Computed values

compound, space group, case, lab value, theory, mean atomic volume [Å³ per atom]
AlB2N3, "I-4m2, #119", -, -, PET-OMat-S (machine-learned potential), 7.4
Al4NP2As, "Amm2, #38", -, -, r2SCAN, 18.1
ordered Rb1.5K0.5Se, "P-4m2, #115", -, -, LDA, 38.3
MgS, "Pmmn, #59", -, MgS (Fm-3m): volume 17.61 Å³/atom (diffraction), PBEsol, 24.3
NiCu2Pt, P4/mmm, -, -, r2SCAN-L, 12.5
CuPt4, "I4/m, #87", -, -, r2SCAN, 14.6
BaAu2O4, "I41/a, #88", -, volume 15.14 Å³/atom (diffraction), BEEF-vdW, 16.1
ZrSb2O6F2, "P-3m1, #164", -, -, SevenNet-0+D3(BJ) (machine-learned potential), 14.8
MgBiS2I, "C2/m, #12", -, -, r2SCAN, 26.1
SrPdP, "I41md, #109", uniaxially strained by -0.5% along [100], -, SG4, 21.0
Zn4S2SeTe, I-42m, -, -, optB86b-vdW+U, 22.2
c-Zr3N4, -, -, volume 10.94 Å³/atom (diffraction), AM05, 10.7
fluorite-type PtSn2, Fm-3m, +1% biaxial strain in the (111) plane, unstrained PtSn2 (Fm-3m): volume 22.19 Å³/atom (diffraction), r2SCAN+SOC, 22.8
RbLi2Sb, R-3m, -, -, mBEEF, 29.6
MgPtAs, "F-43m, #216", -, -, AM05, 18.4
Ag2CaO4, "I41/a, #88", -, -, PBEsol, 12.5